First-principles data

According to HSE, V2Bi5O12 in C2/m (spins alternating (110) planes) has a theoretical E$_g$ of 2.25 eV. According to r²SCAN, Ru$_2$B$_3$ in P6$_3$/mmc, no. 194 (+2% (11$\bar{2}$0) biaxial strain) has an ε$_⊥$ (normal to the (11$\bar{2}$0) plane) of -1.301 %. According to HSE, Cs2AuI3Br2 in P-1 has an atomic volume of 47.0 Å^3/atom. According to r²SCAN, B-type Y$_2$O$_3$ has a minimum distance from O to its nearest neighbors of 2.186 Å and a longest O bond length in the first coordination shell of 2.710 Å. According to GGA-PBEsol, VNa$_2$S$_2$F in C2/m, no. 12 (under +1.12% shear between [010] and [100]) (remark: doubtful: the result may have an error that comes from the set-up or the analysis) has a maximum spin magnetic moment on a single atom of 1.415 μ_B. According to r²SCAN, B2 AlIr in Pm$\bar{3}$m, no. 221 (pressurized to 16 GPa) has a lattice parameter a of 2.939 Å, a crystal density of 14.34 g/cm3, an average nearest-neighbor distance ⟨d$_{NN}$⟩ of 2.545 Å, a minimum distance from Ir to its nearest neighbors of 2.545 Å, a longest Ir bond length in the first coordination shell of 2.545 Å and a ΔV/V of -5.418 %. Experiment gives AlIr (Pm-3m) at ambient pressure a = 2.983 Å (powder). Experiment gives AlIr (Pm-3m) at ambient pressure a density of 13.709 g/cm³ (X-ray). According to PET-OMat-S (machine-learned potential), FeNi9Zn2 in P4/mmm has a K$_0$ of 176 GPa. According to r2SCAN+D3(BJ), VNbI$_6$ in P$\bar{3}$1m, no. 162 has a lattice parameter a of 7.147 Å, a lattice constant c of 6.519 Å, a crystal density of 5.214 g/cm3 and an average nearest-neighbor distance ⟨d$_{NN}$⟩ of 2.800 Å. According to mBEEF, TaGaSrO$_5$ in C2/c, no. 15 has a heat of formation of -2.94 eV atom⁻¹. At the PET-MAD-S 1.6 (machine-learned potential) level, Al$_5$In$_2$Sb$_6$As in R3m, no. 160 (-4.5% (0001) biaxial strain) shows an atomic volume of 28.1 Å^3/atom. At the HSE level, ordered Sc$_{0.5}$In$_{0.25}$Al$_{0.25}$N in P4mm, no. 99 shows a theoretical E$_g$ of 1.29 eV. At the HSE06+D3 level, C$_6$H$_{12}$ in P2$_1$/c, no. 14 shows a theoretical E$_g$ of 8.09 eV. At the HSE level, Ba$_3$GeO in Pm$\bar{3}$m, no. 221 shows a longitudinal sound velocity v$_l$ (polycrystalline) of 3.833 km s⁻¹, a shear sound speed (polycrystalline) of 2.295 km s⁻¹ and a Debye temperature from elastic wave velocities of 240.7 K. According to GGA-PBEsol, cubic Laves phase Al$_2$U has a wavenumber of the lowest-lying optical phonon at the Brillouin zone centre (negative if imaginary) of 25.57 cm⁻¹. At the LDA level, Co$_2$NiTi in P4/mmm, no. 123 shows a total magnetic moment per atom of 0.40 μB/atom. At the HSE level, MoSrS$_4$ in I4$_1$/amd, no. 141 (+1.5% (001) biaxial strain) shows a theoretical E$_g$ of 1.90 eV.